First-principles data

optB88-vdW predicts that La<sub>2</sub>YAl<sub>3</sub>O<sub>9</sub> (space group No. 65) has a computed VBM–CBM gap of 3.31 eV.
r2SCAN+rVV10 gives an ultrathin sheet of MoWS<sub>2</sub>Te<sub>2</sub> a computed VBM–CBM gap of 1.34 eV.
DFT (PBE) predicts that Li<sub>5</sub>SbO<sub>5</sub> (space group No. 12) has a computed minimum vertical band gap of 3.465 eV.
DFT (r2SCAN) predicts that TiSn<sub>2</sub>O<sub>6</sub> (space group No. 5) (remark: doubtful) has an electron effective mass m* of 0.89 mₑ.
MACE-MPA-0 (machine-learned potential) predicts that DyNiSb (space group F-43m) has an average volume per atom of 21.5 Å3/atom. In the lab, it shows a volume of 20.92 Å³/atom (diffraction).
DFT (PBEsol) predicts that wurtzite zinc monoxide has a Hill-averaged shear modulus G<sub>H</sub> of 40.71 GPa, a Young's modulus E in the Hill approximation of 111.7 GPa, an elastic stiffness c11 of 204.7 GPa, an elastic stiffness c12 of 124.4 GPa and an elastic stiffness c13 of 110.0 GPa. As measured, it has a shear modulus of 46.8 GPa (zincite, 298 K, isotropic average), a Young's modulus of 123.5 GPa (polycrystal, 298 K), a C11 of 207 GPa (wurtzite, 298 K), a C12 of 121.1 GPa (single crystal) and a C13 of 105.1 GPa (zincite, single crystal, 298 K).
DFT (PBE) predicts that a sheet of WMoO6 (+1% uniaxial strain along a shortest lattice vector) has a hole effective mass m<sub>h</sub>* harmonically averaged over directions of 1.225 mₑ, a strain energy of 0.649 meV atom⁻¹ and a uniaxial membrane stress (negative in compression) of 1.589 N/m.
MACE-MPA-0 (machine-learned potential) predicts that Fe<sub>2</sub>CoNi<sub>2</sub> (space group No. 166) has a lowest zone-centre optic mode frequency (negative when imaginary) of 66.54 cm-1.